At the DFT-LDA level, Sn5SSe3Te in R3m shows a volume of 26.0 Å³/atom.
According to GGA-PBEsol, CsGaSbH in P3m1 (remark: doubtful) has a mean electronic dielectric constant ε_∞ of 11.16 and a n_avg (long-wavelength limit, mean over directions) of 3.341.
At the r²SCAN level, SnZrS2Se2 in Imm2 shows a volume of 25.6 Å³/atom.
According to r²SCAN, ZnBeS2 in P-4m2 (biaxially strained by -3% in the (001) plane) has an out-of-plane strain ε_⊥ for the (001) orientation of 2.906 %.
Experiment gives AgSbO3 (Fd-3m) a band gap of 2.3 eV (powder, spectroscopic ellipsometry). At the HSE level, silver antimonate in C2/m shows a calculated minimum vertical band gap of 1.693 eV.
At the PBE0 level, ZrSi5N8 in F-43m shows a volume of 9.1 Å³/atom.
According to BLYP, Mg4STe3 in R3m has a calculated VBM–CBM gap of 1.90 eV.
According to r²SCAN, Ba2SrBr5Cl in Cm has a minimum optical phonon frequency ω_min at the Γ point (imaginary modes negative) of 50.56 cm^-1, a mean electronic dielectric constant ε_∞ of 3.035 and a n_avg (long-wavelength limit, mean over directions) of 1.742.
At the HSE level, Sr3SSe2 in P-3m1 (-0.5% uniaxial deformation along [1-100]) shows a unit-cell edge length a of 4.362 angstrom, a c lattice constant of 10.75 angstrom, a ρ of 4.234 g/cc, a mean NN distance of 3.078 angstrom, a shortest center-to-vertex distance in the S coordination polyhedron of 3.043 angstrom and a largest S–ligand distance in the first coordination shell of 3.051 angstrom.
At the r²SCAN level, V2CO in R3m shows a ρ of 5.955 g/cc, a mean NN distance of 2.026 angstrom, a unit-cell edge length a of 2.859 angstrom, a c lattice constant of 15.35 angstrom and a mean V-site bond distance (CN = 6) of 2.092 angstrom.
According to DFT-LDA, InNaRb2I4 in P2/m (remark: doubtful) has a harmonic average of the effective mass of holes over crystal directions of 1.018 m_e.
At the GGA-PBEsol level, CdB2PbO6 in R-3 (+2.4% biaxial strain in the (10-10) plane, other dimensions held) (remark: without LO-TO splitting) shows an ω_max(Γ) of 1181 cm^-1.
According to SevenNet-0 (machine-learned potential), HfAl2O5 in C2/c has a bulk modulus B of 191 GPa.
According to DFT-LDA, Ca2SrTe3 in P-3m1 has an electron effective mass m* of 0.33 m_e.
At the GGA-PBEsol level, ramsdellite titanium dioxide in Pnma shows a minimum optical phonon frequency ω_min at the Γ point (imaginary modes negative) of 50.48 cm^-1.
At the GGA-PBEsol level, ZnLiKTe2 in I-4m2 shows an electron effective mass m* of 0.16 m_e.
According to MACE-MPA-0 (machine-learned potential), HIrS2 in R3m (remark: doubtful: it relaxed to a cell whose proportions differ from the given one's by over 8%) has an elastic stiffness coefficient c44 of 2.89 GPa and a Poisson's ratio (Voigt–Reuss–Hill average) of 0.315.
At the r²SCAN+rVV10 level, BaCoPtP2 in I-4m2 shows a magnetization M of 0.31 μ_B/atom.
At the r²SCAN+D3(BJ) level, Lu2O2Te in P-3m1 (with the lattice vectors of Lu2O2Se) (remark: doubtful) shows a mean electronic dielectric constant ε_∞ of 6.342 and a n_avg (long-wavelength limit, mean over directions) of 2.518.
At the HSE level, KLa2NbO6 in C2/m (-1.5% biaxial strain in the (010) plane) shows a unit-cell edge length a of 12.55 angstrom, a cell length b of 5.825 angstrom, a c lattice constant of 8.770 angstrom, a ρ of 5.453 g/cc, a mean NN distance of 2.112 angstrom and a shortest center-to-vertex distance in the La coordination polyhedron of 2.351 angstrom.
According to SevenNet-l3i5 (machine-learned potential), Rh3Y2LaC6 in C2 has a polycrystalline transverse sound velocity of 2.747 km/s and an elastic-constant Debye temperature T_D of 379.4 K.
According to HSE, YMgPd6 in P4/mmm has a N(E) within ~0.2 eV of E_F of 0.514 states/eV per atom.
At the MACE-MPA-0 (machine-learned potential) level, PdV8 in I4/mmm shows a Voigt–Reuss–Hill shear modulus of 50.55 GPa, an E_VRH of 139.2 GPa, an elastic stiffness coefficient c11 of 278.9 GPa, an elastic stiffness coefficient c12 of 146.2 GPa, an elastic stiffness coefficient c13 of 143.9 GPa and an elastic stiffness coefficient c33 of 261.7 GPa.
According to HSEsol, SnRaCl3F3 in P1 has a calculated VBM–CBM gap of 4.90 eV.